First-principles data

Q: What does PET-OMat-S (machine-learned potential) give for ordered Ba0.5Sr0.5MnO3 [Fm-3m, #225] (remark: not the ground state)?
A: The G_H is 79.90 GPa, the aggregate Young's modulus Y (VRH) is 193.2 GPa, the elastic tensor component C11 is 194.6 GPa, the elastic tensor component C12 is 68.73 GPa, the elastic tensor component C44 is 93.71 GPa and the Voigt-Reuss-Hill Poisson ratio ν_VRH is 0.209.

Task: estimate the PBE result for Ba2Au3Sb3O8 [R32, #155].
Answer: V/N 16.7 Å³/atom

Task: estimate the PBE0@PBE result for CaF2 [P4/mmm].
Answer: computed VBM–CBM gap 8.63 eV
As measured, CaF2 (Fm-3m) has a band gap of 12.1 eV (bulk).

Task: estimate the LDA result for NbWS4 [P-6m2, #187] (fixed NbWSe4 cell).
Answer: D(E) averaged from about 0.2 eV below to about 0.2 eV above E_F 0.507 states/eV per atom

Task: estimate the PBE+U result for Na5Cr2Ni4O12 [P-1].
Answer: V/N 10.8 Å³/atom

Q: What does PET-MAD-S 1.6+D3(BJ) (machine-learned potential) give for Al3AsSb2 [P3m1] (+3% shear strain between [0001] and [1-100])?
A: The ΔE vs. the undeformed cell is 1.966 meV per atom and the shearing stress (τ) is 0.819 GPa.

Q: What does PBE give for Ti3W2Al11 [P4mm, #99]?
A: The D(E) averaged from about 0.4 eV below to about 0.4 eV above E_F is 0.402 states/eV per atom.

Task: estimate the PBE0 result for InScO3 [P63/mmc] (on the lattice of InGaO3).
Answer: computed VBM–CBM gap 5.08 eV

Q: What does PBEsol give for La2ScAlO6 [P4/mmm, #123] (P = 4.5 GPa)?
A: The hole effective mass m_h* harmonically averaged over directions is 0.743 m_0.

Task: estimate the PBE result for ordered Hf0.5Ti0.5Si0.5Ge0.5 [Pm, #6] (remark: doubtful: it includes the strain energy of another functional's geometry).
Answer: formation enthalpy -0.66 eV atom⁻¹

Task: estimate the SevenNet-0 (machine-learned potential) result for Li4CoF7 [F-43m, #216].
Answer: V/N 12.4 Å³/atom

Q: What does PBEsol give for ordered Sn0.5Ge0.5 [Pm, #6] (strained +2.25% in shear between [010] and [001])?
A: The D(E) averaged from about 0.4 eV below to about 0.4 eV above E_F is 0.087 states/eV per atom, the ΔE vs. the undeformed cell is 1.251 meV per atom and the shearing stress (τ) is 0.634 GPa.

Task: estimate the GLLB-SC result for PbZnSe2 [P3m1, #156].
Answer: electron effective mass m* 0.43 m_0

Q: What does PBEsol give for ordered In0.5Ga0.5N [Pmc21, #26] (uniaxial [010] strain of -1.5%)?
A: The longest center-to-vertex distance in the N coordination polyhedron is 2.166 Å and the ⟨ε_⊥⟩ is 0.438 %.

Task: estimate the LAK result for WC-type NbN (-4.5% (0001) biaxial strain).
Answer: V/N 10.3 Å³/atom
Measurements on unstrained NbN (P-6m2) find a volume of 10.44 Å³/atom (diffraction).

Task: estimate the PBEsol result for EuZnSn [Immm] (on the lattice of EuZnGe).
Answer: net magnetization 2.33 μB per atom

Q: What does PBE give for ilmenite-type LiTaO3?
A: The density is 6.780 g cm⁻³, the average nearest-neighbor distance is 1.973 Å, the length of lattice vector a is 5.258 Å, the c-axis lattice parameter is 14.48 Å and the shortest Ta–X distance (X any atom) is 1.926 Å.
When LiTaO3 (trigonal, R3c) is measured, the density is 7.45 g/cm³ (single crystal, 298 K).

Task: estimate the PBEsol result for CoCu3 [Pmm2, #25].
Answer: density 9.323 g cm⁻³, average nearest-neighbor distance 2.447 Å, length of lattice vector a 2.447 Å, b-axis length 4.135 Å, c-axis lattice parameter 4.392 Å and ⟨d⟩ from the Co site to its 12 NNs 2.503 Å

Q: What does SevenNet-l3i5 (machine-learned potential) give for TiNbCoAl5 [P4/mmm, #123]?
A: The B_0 is 124 GPa.

Q: What does r2SCAN give for MoSi2-type Hf2Cu [I4/mmm]?
A: The D(E) averaged from about 0.2 eV below to about 0.2 eV above E_F is 0.454 states/eV per atom and the ⟨v_F⟩ is 3.890 10⁵ m/s.

Q: What does r2SCAN give for Hf2ZrSiO8 [C222, #21] (fixed Hf2ZrTiO8 cell) (remark: doubtful)?
A: The hole effective mass m_h* harmonically averaged over directions is 3.741 m_0.

Task: estimate the LDA result for alpha-Ga2O3 [R-3c] (-2% uniaxial strain along [0001]).
Answer: electron effective mass m* 0.23 m_0
Measurements on Ga2O3 (alpha (corundum, rhombohedral), R-3c) find an electron mass of 0.316 m_e (film, along c, infrared ellipsometry).

Q: What does PBEsol give for Cd3S2Se [P2/m, #10] (-1.6% (001) biaxial strain)?
A: The D(E) averaged from about 0.4 eV below to about 0.4 eV above E_F is 0.111 states/eV per atom, the ΔE vs. the undeformed cell is 4.190 meV per atom and the mean in-plane stress σ_∥ (positive = tensile) is -2.081 GPa.

Task: estimate the PBEsol result for SrZrO3 [Amm2, #38].
Answer: V/N 14.1 Å³/atom
Experiment gives SrZrO3 (Pnma) a volume of 13.79 Å³/atom (diffraction).